ErBO3 (C2/c) was studied in hybrid DFT (HSE06) (remark: 4f levels left out), where its calculated VBM–CBM gap equals 7.45 eV.

Sn₂CuRh₂ZrHfLi (R3m, No. 160) was studied in hybrid DFT (HSE06), where its calculated VBM–CBM gap equals 0.67 eV.

Ag2Bi4WO10 (Pc) was studied in hybrid DFT (HSE06), where its calculated VBM–CBM gap equals 2.29 eV.

Within DFT (r2SCAN), Bi₅Ge₂O₁₂ (C2/m, No. 12) is found to have a calculated VBM–CBM gap of 0.00 eV.

Na₂W₂O₇ (sodium ditungstate) (Pnma, No. 62) was studied in DD-r2SCANH with spin-orbit coupling, where its calculated VBM–CBM gap equals 4.33 eV.

SiN (silicon mononitride) (Pbca, No. 61) was studied in r2SCANh, where its calculated VBM–CBM gap equals 3.33 eV.

Experiment gives La2O3 (P-3m1) a band gap of 5.4 eV. Within hybrid DFT (HSE06), hexagonal lanthana (P3̄m1, No. 164) is found to have a calculated VBM–CBM gap of 5.29 eV.

Within hybrid DFT (HSE06), V₃Ta₃Ce₂S₁₂ (P6̄2m, No. 189) is found to have a calculated VBM–CBM gap of 0.00 eV.

CsCl-type AgLi (Pm3̄m, No. 221) was studied in DFT (r2SCAN), where its calculated VBM–CBM gap equals 0.00 eV.

ZnK₄SeS₂ (P2₁/c, No. 14) was studied in hybrid DFT (HSE06), where its calculated VBM–CBM gap equals 2.88 eV.

Within hybrid DFT (HSE06), InBiTe (Pnma, No. 62) is found to have a calculated VBM–CBM gap of 0.80 eV.

Experimentally, NaNbO3 (Pbcm) has a band gap of 3.78 eV (295 K, spectroscopic ellipsometry). antiferroelectric orthorhombic sodium niobate (Pbcm, No. 57) was studied in DD-r2SCANH with spin-orbit coupling, where its calculated VBM–CBM gap equals 4.53 eV.

Al₃W₅ (P4̄m2, No. 115) was studied in DFT (r2SCAN), where its calculated VBM–CBM gap equals 0.00 eV.

Cu5AlTe4 (I-42m) was studied in r2SCAN+rVV10, where its calculated VBM–CBM gap equals 0.00 eV.

Experiment gives Bi2SnS4 (hexagonal) a band gap of 0.54 eV. Within hybrid DFT (HSE06), Bi2SnS4 (Pnma) is found to have a calculated VBM–CBM gap of 1.35 eV.

Within hybrid DFT (HSE06), CdSiSb2 (I-42d) is found to have a calculated VBM–CBM gap of 0.85 eV.

Within DFT (r2SCAN), InSiSe (R3̄m, No. 166) is found to have a calculated VBM–CBM gap of 1.28 eV.

BaGeO(TeO3)2 (Ama2) was studied in DD-r2SCANH with spin-orbit coupling, where its calculated VBM–CBM gap equals 4.32 eV.

Within hybrid DFT (HSE06), Li6Ni3In5GaO15 (C2/c) is found to have a calculated VBM–CBM gap of 3.39 eV.

Be₂Pd (P6̄2m, No. 189) was studied in DFT (r2SCAN), where its calculated VBM–CBM gap equals 0.00 eV.

Within hybrid DFT (HSE06), AlSbO₄ (aluminum antimonate) (Cmmm, No. 65) is found to have a calculated VBM–CBM gap of 3.82 eV.

AlGaZnGeN₄ (I4̄, No. 82) was studied in hybrid DFT (HSE06), where its calculated VBM–CBM gap equals 3.42 eV.

LiPd3H4 (I4/mmm) was studied in DFT (r2SCAN), where its calculated VBM–CBM gap equals 0.00 eV.

Zn₂AuCs (R3m, No. 160) was studied in DFT (r2SCAN), where its calculated VBM–CBM gap equals 0.00 eV.